Within rVV10, InSe (C2/m) (uniaxial [100] strain of +2%, laterally clamped) (remark: doubtful: it relaxed to a cell whose proportions differ from the given one's by over 8%) is found to have a computed E_gap of 0.46 eV. Measurements on unstrained InSe (R3m) find a band gap of 1.35 eV (at an unstated temperature, from exciton peaks in transmission). Within r²SCAN, GaFe2C (P-6m2) (ε_biax = -3% in the (10-10) plane, all other strains zero) is found to have a DOS near E_F (about ±0.4 eV) of 0.445 states/eV per atom, a largest atomic spin magnetic moment of 1.522 Bohr magnetons, a strain energy per atom of 29.44 meV per atom and an average in-plane normal stress (+ tensile, − compressive) of -16.20 GPa. C2Cl4N3P (Cmcm) ((001) in-plane biaxial strain of +1%) was studied in M06-2X, where its computed E_gap equals 7.59 eV. GaNbZrC (P3m1) was studied in MACE-MPA-0 (machine-learned potential), where its E_f equals -0.66 eV/atom. Nb4Ta3Hf (Cmmm) was studied in r²SCAN, where its unit-cell edge length a equals 6.660 Å, its unit cell dimension b equals 13.31 Å, its c-axis lattice parameter equals 3.340 Å, its mass per unit volume equals 12.26 g/cm^3 and its avg. NN distance r_NN equals 2.859 Å. LiAlSe2 (Fdd2) was studied in HSE06, where its computed E_gap equals 4.00 eV. As measured, LiAlSe2 (Pna21) has a band gap of 3.6 eV (powder, optical band gap). Within MACE-MPA-0 (machine-learned potential), TiAl2N3 (Cmmm) is found to have an E_f of -1.29 eV/atom. AuSbO2 (R-3m) was studied in r²SCAN, where its mass per unit volume equals 8.956 g/cm^3, its avg. NN distance r_NN equals 2.210 Å, its unit-cell edge length a equals 3.426 Å, its c-axis lattice parameter equals 19.19 Å and its Au-site bond length averaged over the 6 nearest neighbours equals 2.212 Å. Within r²SCAN, chalcopyrite SnCdP2 (I-42d) is found to have a direction-averaged hole mass m_h (harmonic mean) of 0.154 mₑ. Ir5Pt (Cmmm) was studied in GGA-PBEsol, where its DOS near E_F (about ±0.2 eV) equals 1.006 states/eV per atom. Within GGA-PBEsol, Co4FeRe5 (P4/mmm) (remark: doubtful) is found to have an E_f of 0.23 eV/atom. Within r²SCAN, CoW2Ta2 (I4/mmm) (constrained to the Ta2W2Ru lattice) is found to have a bulk modulus of 225 GPa.